We ran DFT-PBE on the (010) surface of TaMo4 (Fmmm) (6.8 Å film) and found that its density of electronic states g(E) within roughly 0.2 eV on either side of the Fermi level is 0.953 states/eV per atom. When a thin film exposing the (110) face of NiZn (~12 Å thick, outermost Zn replaced by Ag) is calculated with AM05 (remark: doubtful), the density of electronic states g(E) within roughly 0.2 eV on either side of the Fermi level is 0.553 states/eV per atom. When the (11-20) trigonal TiTaNbC3 surface (P3m1) (6.2 Å thick film) is calculated with DFT (LDA), the density of electronic states g(E) within roughly 0.2 eV on either side of the Fermi level is 0.467 states/eV per atom. When HfWO4 (Cmmm) is calculated with DFT-r2SCAN, the density of electronic states g(E) within roughly 0.2 eV on either side of the Fermi level is 0.691 states/eV per atom. When bcc Fe (Im-3m) is calculated with optB88-vdW, the density of electronic states g(E) within roughly 0.2 eV on either side of the Fermi level is 0.927 states/eV per atom, the average Fermi velocity is 4.239 10⁵ m/s, the spin polarization near the Fermi level is 45.03 % and the maximum local spin moment is 2.111 Bohr magnetons. In experiments on it, the ordered moment is 2.2 μB (for Fe, neutron scattering). When hexagonal LiAg (P6_3/mmc) is calculated with PW91, the density of electronic states g(E) within roughly 0.2 eV on either side of the Fermi level is 0.308 states/eV per atom and the average Fermi velocity is 10.45 10⁵ m/s. We ran r²SCAN+rVV10 on the (11-20) WC-type niobium mononitride surface (P-6m2) (5.9 Å thick film) and found that its density of electronic states g(E) within roughly 0.2 eV on either side of the Fermi level is 0.596 states/eV per atom. When a 2D sheet of monoclinic TiSnS4 (P2/m) (2-layer stack) is calculated with WC (remark: doubtful), the density of electronic states g(E) within roughly 0.2 eV on either side of the Fermi level is 0.151 states/eV per atom. We ran r²SCAN+rVV10 on rutile-type rhodium dioxide and found that its density of electronic states g(E) within roughly 0.2 eV on either side of the Fermi level is 0.616 states/eV per atom. We ran revPBE on cubic cobalt (Co) (Fm-3m) and found that its density of electronic states g(E) within roughly 0.2 eV on either side of the Fermi level is 1.115 states/eV per atom, its average Fermi velocity is 3.865 10⁵ m/s, its spin polarization near the Fermi level is -73.78 % and its maximum local spin moment is 1.643 Bohr magnetons. In the lab, Co (cubic close-packed (fcc), nanocrystalline, Fm-3m) shows an ordered moment of 1.8 μB (film, 21.6 nm, for Co, 300 K, SQUID magnetometry). We ran DFT-PBEsol on the (11-20) rhombohedral CdNiSe2 surface (R3m) (6.1 Å thick film) and found that its density of electronic states g(E) within roughly 0.2 eV on either side of the Fermi level is 0.813 states/eV per atom, its spin polarization near the Fermi level is -21.79 % and its maximum local spin moment is 0.742 Bohr magnetons. We ran DFT-PBE on the (001) surface of GaAl2 (I4/mmm) (5.9 Å film) (remark: doubtful) and found that its density of electronic states g(E) within roughly 0.2 eV on either side of the Fermi level is 0.499 states/eV per atom. When the (0001) surface of Ni3Sn (P63/mmc) (6.3 Å film) is calculated with RPBE (remark: doubtful), the density of electronic states g(E) within roughly 0.2 eV on either side of the Fermi level is 1.044 states/eV per atom. We ran DFT (LDA) on orthorhombic ordered NiGe0.5Si0.5 (Pmc2_1) and found that its density of electronic states g(E) within roughly 0.2 eV on either side of the Fermi level is 0.256 states/eV per atom. We ran DFT-PBEsol on the (110) cubic Al2Ru surface (Fm-3m) (4.1 Å thick film) and found that its density of electronic states g(E) within roughly 0.2 eV on either side of the Fermi level is 0.438 states/eV per atom. We ran DFT (LDA) on a thin film exposing the (10-10) face of vanadium phosphide (VP) (roughly 8 angstroms thick) and found that its density of electronic states g(E) within roughly 0.2 eV on either side of the Fermi level is 0.916 states/eV per atom. We ran DFT-r2SCAN on tetragonal Zr2Ni (I4/mcm) and found that its density of electronic states g(E) within roughly 0.2 eV on either side of the Fermi level is 0.936 states/eV per atom. We ran DFT-PBE on the (101) surface of Co2NiSi6 (I4/mmm) (7.4 Å film) and found that its density of electronic states g(E) within roughly 0.2 eV on either side of the Fermi level is 0.456 states/eV per atom. When the (110) surface of Ac (Fm-3m) (7.8 Å film) is calculated with DFT (LDA) (remark: doubtful), the density of electronic states g(E) within roughly 0.2 eV on either side of the Fermi level is 1.865 states/eV per atom. We ran DFT-r2SCAN on the (11-20) surface of TaSi3C2Ge2 (P3m1) (5.1 Å film) (remark: doubtful) and found that its density of electronic states g(E) within roughly 0.2 eV on either side of the Fermi level is 0.273 states/eV per atom. We ran DFT-PBE on the (001) orthorhombic Ta2WSi6 surface (C222) (6.5 Å thick film) and found that its density of electronic states g(E) within roughly 0.2 eV on either side of the Fermi level is 0.767 states/eV per atom. When cubic ScPdZnAl (F-43m) is calculated with DFT-PBEsol, the density of electronic states g(E) within roughly 0.2 eV on either side of the Fermi level is 0.431 states/eV per atom and the average Fermi velocity is 5.355 10⁵ m/s. We ran RPBE on the (110) cubic IrCoAl2 surface (Fm-3m) (8.3 Å thick film) and found that its density of electronic states g(E) within roughly 0.2 eV on either side of the Fermi level is 0.608 states/eV per atom. We ran DFT-PBE on a (111) film of ScIn3 (about 13 Å thick, with Mg for the outermost In) and found that its density of electronic states g(E) within roughly 0.2 eV on either side of the Fermi level is 0.804 states/eV per atom. When a thin film exposing the (100) face of manganese phosphide (MnP) (~8 Å thick, outermost P replaced by Te) is calculated with DFT-PBE, the density of electronic states g(E) within roughly 0.2 eV on either side of the Fermi level is 0.735 states/eV per atom, the spin polarization near the Fermi level is -42.92 % and the maximum local spin moment is 2.462 Bohr magnetons. We ran PBE+D3(BJ) on the (0001) rhombohedral antimony surface (R-3m) (14.7 Å thick film) (remark: doubtful) and found that its density of electronic states g(E) within roughly 0.2 eV on either side of the Fermi level is 0.123 states/eV per atom. We ran PBE+D3 on a 2D sheet of tetragonal CuSnO2 (P4mm) (2-layer stack) (remark: doubtful) and found that its density of electronic states g(E) within roughly 0.2 eV on either side of the Fermi level is 0.317 states/eV per atom. When the (100) tetragonal HfCoNiSi2 surface (I-4m2) (7.5 Å thick film) is calculated with DFT-PBEsol, the density of electronic states g(E) within roughly 0.2 eV on either side of the Fermi level is 0.783 states/eV per atom. When the (11-20) rhombohedral TiVC2 surface (R-3m) (4.5 Å thick film) is calculated with DFT-PBE, the density of electronic states g(E) within roughly 0.2 eV on either side of the Fermi level is 0.569 states/eV per atom. We ran DFT-r2SCAN on δ-NbNi3 and found that its density of electronic states g(E) within roughly 0.2 eV on either side of the Fermi level is 0.637 states/eV per atom. When a 2D sheet of 2H-tantalum(IV) sulfide (number of layers: 1) is calculated with WC, the density of electronic states g(E) within roughly 0.2 eV on either side of the Fermi level is 0.727 states/eV per atom. We ran DFT-PBEsol on the (001) face of elemental silver (Ag) (8.1 Å thick film) and found that its density of electronic states g(E) within roughly 0.2 eV on either side of the Fermi level is 0.288 states/eV per atom.